At the r²SCAN level, Ba2Ag2Sn in C2/c shows a reflectance (450 nm) of 44 %, a reflectance (550 nm) of 52 %, a reflectance (633 nm) of 55 % and a reflectance (650 nm) of 55 %.

According to r²SCAN+U, ZnNi3O7 in R-3 has a shear modulus of 49.7 GPa, a Young's modulus of 131 GPa, a Poisson ratio of 0.32, a density of 5.32 g/cm³, a hydrostatic bulk modulus of 105 GPa and a universal anisotropy index of 6.7.

According to r²SCAN, Sr2(O2)F2 in C2/m has a bulk modulus of 77 GPa.

According to r²SCAN, BaMgIn2Ga in I-4m2 has a shear modulus of 23.9 GPa, a Young's modulus of 59.9 GPa, a Poisson ratio of 0.25, a density of 5.50 g/cm³, a hydrostatic bulk modulus of 40.4 GPa and a universal anisotropy index of 0.15.

At the r²SCAN level, La8Ir5Pt in I-4 shows an electrons per atom (filled shells, Pt 5d) of 9.0 and a band centre from the Fermi level (filled shells, Pt 5d) of -3.38 eV.

According to r²SCAN+rVV10, Cs4NdAc3S8 in R-3m has an electron mass (in the ab plane) of 0.58 m_e and an electron mass (along c) of 0.65 m_e.

At the r²SCAN level, WP4 in C2/c shows a shear modulus of 106 GPa, a Young's modulus of 258 GPa, a Poisson ratio of 0.22, a density of 6.28 g/cm³, a hydrostatic bulk modulus of 150 GPa and a universal anisotropy index of 0.80.

At the r²SCAN+rVV10 level, Sc2OCl3 in C2/m shows a formation energy of -2.80 eV per atom.

At the HSE06 level, Ba2ScGaSe5 in Cmc21 shows a calculated least direct gap of 2.06 eV, a calculated band gap with spin-orbit coupling of 1.94 eV and a calculated least direct gap with spin-orbit coupling of 1.94 eV.

At the r²SCAN level, Zn(OH)2 in P212121 shows an energy above hull of 1 meV/atom, a cohesive energy of 3.65 eV/atom and a density of 3.18 g/cm³. Measurements on Zn(OH)2 (P212121) find a density of 3.05 g/cm³ (orthorhombic, 298 K).

According to r²SCAN, Zr4Rh3Pd in Pm has a nearest neighbours (Zr–Rh) of 2.61 Å and a nearest neighbours (Zr–Pd) of 2.72 Å.

According to r²SCAN, ScMgZn11 in C2/m has an electrons per atom (filled shells, Sc 3d) of 2.4, a band centre from the Fermi level (filled shells, Sc 3d) of -1.48 eV, an electrons per atom (filled shells, Zn 3d) of 10 and a band centre from the Fermi level (filled shells, Zn 3d) of -7.82 eV.

According to r²SCAN, Cu2O3 in Ia-3 has a density of 5.96 g/cm³.

According to r²SCAN, Sc3RhIn2Al3 in P-62m has a resistivity times mean free path along worst axis of 25.5 ×10⁻¹⁶ Ω m².

According to r²SCAN, NbCo2Ir in P4/mmm has a calculated band gap with spin-orbit coupling of 0.00 eV.

According to r²SCAN+U, NiPtTeO6 in P42nm has a formation energy of -1.07 eV per atom.

According to r²SCAN, Y5Co5Ga in Cmcm has a volume of 19.8 Å³ per atom. As measured, Y5Co5Ga (Cmcm) has a volume of 19.80 Å³/atom (diffraction).

According to r²SCAN, Ni2RuRh in I-4m2 has a mean Bader charge (Ni) of 0.08 e, a mean Bader charge (Ru) of 0.06 e and a mean Bader charge (Rh) of -0.23 e.

At the r²SCAN level, BaV6S8 in R-3 shows a quadrupole coupling size (V) of 4.69 MHz and a highest NQR line (V) of 0.967 MHz.

According to r²SCAN+rVV10, Cs3La3US8 in R-3m has a magnetic moment of 0.13 μB per atom.

According to r²SCAN, K2HAsO4·6H2O in Cc has a distance to the next valence band of 0.00 eV.

At the r²SCAN level, Ca2ZnGa in P4/mmm shows an interband ε2 (3 eV) of 7.5 and an interband ε2 (5 eV) of 5.1.

According to HSE06, C14H14N2O in P-1 has a calculated band gap of 2.83 eV.

At the r²SCAN+rVV10 level, C16H14N4NiO6S4 in P-1 shows a hole mass (at 4° from a) of 7.0 m_e.